Calculated properties

1. L12 FeCu3: PET-OMat-S (machine-learned potential) (remark: not the ground state) bulk modulus K 131 GPa
2. In6N5As (space group #146): GFN1-xTB (tight binding) bulk modulus K 67 GPa
3. CrGeTe2 (space group #58): PET-OMat-S (machine-learned potential) bulk modulus K 47 GPa
4. Cd2Zn2Se3Te (space group #8): PET-OMAD-S (machine-learned potential) bulk modulus K 51 GPa
5. Y2Sc4InGaN8 (space group Fmm2): PET-OMat-S (machine-learned potential) bulk modulus K 158 GPa
6. GeSb2Se4 (space group #160): LDA bulk modulus K 49 GPa
7. Si4GeC3 (space group P-43m): PBE bulk modulus K 153 GPa
8. ordered AlP0.5As0.5 (space group #160): SevenNet-l3i5 (machine-learned potential) bulk modulus K 77 GPa
9. Zr4Ni3PdSn4 (space group #215): r2SCAN bulk modulus K 131 GPa
10. Cd2Zn2SeTe3 (space group #25): PET-OMAD-S+D3(BJ) (machine-learned potential) bulk modulus K 52 GPa
11. Sn5PbCd2Se2Te6 (space group #69): MACE-MPA-0 (machine-learned potential) bulk modulus K 41 GPa
12. Ba2SrPbO (space group #123): MACE-MPA-0 (machine-learned potential) bulk modulus K 38 GPa
13. TiTaC (space group P3m1): PET-OMat-S (machine-learned potential) (remark: doubtful: the cell is unstable against strain in DFT) bulk modulus K 182 GPa
14. CdMg3STe3 (space group #25): r2SCAN+D4 bulk modulus K 43 GPa
15. Ta2BP (space group #166): SevenNet-l3i5 (machine-learned potential) bulk modulus K 193 GPa
16. CoNiO3 (space group #161): SevenNet-l3i5 (machine-learned potential) bulk modulus K 174 GPa
17. CdZnAl2Ga2O8 (space group #12): MACE-MPA-0 (machine-learned potential) bulk modulus K 178 GPa
18. ordered CdTe0.25Se0.75 (space group #215): PET-MAD-S 1.6 (machine-learned potential) bulk modulus K 44 GPa
19. In3Ga3Al2As8 (space group #6): PET-OMat-S (machine-learned potential) bulk modulus K 56 GPa
20. PtS (space group P42/mmc): vdW-DF2 bulk modulus K 106 GPa
21. In2GaAl3Sb6 (space group #8): PET-MAD-S 1.6 (machine-learned potential) bulk modulus K 47 GPa
22. ScAlO3 (space group #161): PBE bulk modulus K 179 GPa [measured: ScAlO3 (GdFeO3-type perovskite, Pnma): bulk modulus 218 GPa (isothermal, from high-pressure compression)]
23. SnGeSi2O8 (space group #1): MACE-MPA-0 (machine-learned potential) bulk modulus K 37 GPa
24. SnPbSi2 (space group #156): PET-OMAD-S (machine-learned potential) bulk modulus K 52 GPa
25. CdHg3Zn4Se8 (space group #160): Stillinger-Weber (force field) bulk modulus K 59 GPa
26. alpha-SnO (space group #129): r2SCAN+rVV10 bulk modulus K 44 GPa [measured: bulk modulus 35 GPa (powder, energy-dispersive X-ray diffraction under pressure)]
27. Ir6Pt (space group R-3m): PET-MAD-S 1.6 (machine-learned potential) bulk modulus K 270 GPa
28. ordered GaSb0.25P0.75 (space group #215): PET-OMat-S (machine-learned potential) bulk modulus K 64 GPa
29. zinc-blende CdS (space group #216): PBEsol bulk modulus K 62 GPa [measured: CdS (P63mc): bulk modulus 62 GPa]
30. Ag2TaSbO6 (space group #148): MACE-MPA-0 (machine-learned potential) bulk modulus K 158 GPa
31. ZnZrO3 (space group #12): rigid-ion Morse (force field) bulk modulus K 165 GPa
32. Co (space group #225): r2SCAN bulk modulus K 216 GPa [measured: bulk modulus 187 GPa (fcc)]